1. MgH4ZnO4 [P2/m, no. 10], two-dimensional (2D) nanosheet, 1 layer: PBE+D3 ionisation energy 3.89 eV
2. ordered Ga0.5Al0.5N [Pmc21, no. 26], (010)-oriented surface, 5.4 Å film: PBE+D3(BJ) ionisation energy 5.79 eV
3. ZnCd2S2Se [Imm2, no. 44], (100)-oriented surface, 6.1 Å film: PBEsol+D3(BJ) ionisation energy 5.83 eV
4. cubic CsO4Cl [F-43m], (001) surface, 8.1 Å film: PBE0@PBE ionisation energy 8.80 eV
5. PbSiC2 [P3m1], (11-20) surface, 5.1 Å film: rSCAN ionisation energy 4.81 eV
6. hexagonal CdS, (10-10)-oriented surface, 10.7 Å film: PBEsol ionisation energy 5.92 eV; vs experimental value: CdS (P63mc): ionisation energy 7.26 eV (photoemission)
7. GaN, (10-10)-oriented surface, 11.0 Å film: RPBE ionisation energy 5.55 eV; vs experimental value: GaN (P63mc): ionisation energy 7.5 eV (p-type; sum of electron affinity and band gap)
8. AlP, (110) film, about 12 Å thick: PBE ionisation energy 5.73 eV
9. ilmenite-type NiMnO3, (0001)-oriented surface, 4.6 Å film: PBE (remark: not the ground state; doubtful) ionisation energy 5.35 eV
10. InN [F-43m], (110) surface, 3.6 Å film: PBE ionisation energy 5.46 eV
11. AlN [Fm-3m], (110) surface, 21.5 Å film: r²SCAN ionisation energy 4.73 eV; vs experimental value: AlN (P63mc): ionisation energy 9.5 eV (air-exposed epitaxial film, unchanged after sputter and anneal, synchrotron ARUPS)
12. orthorhombic Bi2Se3 [Pnma, no. 62], (001)-oriented surface, 17.1 Å film: HSE06@PBE ionisation energy 5.69 eV
13. orthorhombic Sb2Se3, two-dimensional (2D) nanosheet, 2 layers: HSE06@PBE ionisation energy 5.46 eV; vs experimental value: Sb2Se3 (orthorhombic, Pbnm setting, Pnma): ionisation energy 5.13 eV ((100) face, XPS valence band edge and secondary electron cut-off)
14. Pb3SSeTe [P3m1, no. 156], (11-20)-oriented surface, 4.4 Å film: HSE06 ionisation energy 5.27 eV
15. Ge5Si [Imm2], (010) surface, 18.2 Å film, hydrogen-capped: PBE ionisation energy 4.37 eV
16. In3AlP4 [P3m1], (11-20) surface, 4.1 Å film: HSE06@PBE ionisation energy 6.14 eV
17. CdCs4AsP [R3m, no. 160], (11-20)-oriented surface, 9.3 Å film: HSE06@PBE ionisation energy 2.79 eV
18. SnSSe [P2/m, no. 10], two-dimensional (2D) nanosheet, 5 layers: PBE+D3(BJ) ionisation energy 6.07 eV
19. MgCd4Se3Te2 [R3m], (11-20) surface, 4.4 Å film: LAK ionisation energy 5.88 eV
20. PtCs2C2 [P-3m1, no. 164], (11-20)-oriented surface, 11.2 Å film: PBEsol ionisation energy 2.04 eV
21. 2H ε-GaSe, two-dimensional (2D) nanosheet, 4 layers: HSE06@PBE ionisation energy 5.53 eV; vs experimental value: GaSe (P-6m2): ionisation energy 5.4 eV (ultraviolet photoemission in ultrahigh vacuum)
22. Ge3C, (11-20) film, about 7 Å thick, with Sn for the outermost Ge: HSE06+D3(BJ) (remark: doubtful: the step to a band edge, which was taken from another method's bands, may not hold here) ionisation energy 4.27 eV
23. InGa5As6 [Cm], (010) surface, 6.2 Å film: LDA ionisation energy 5.27 eV
24. Sn2SSe3 [Pc], sheet, 2 layers: TPSS (remark: doubtful) ionisation energy 6.08 eV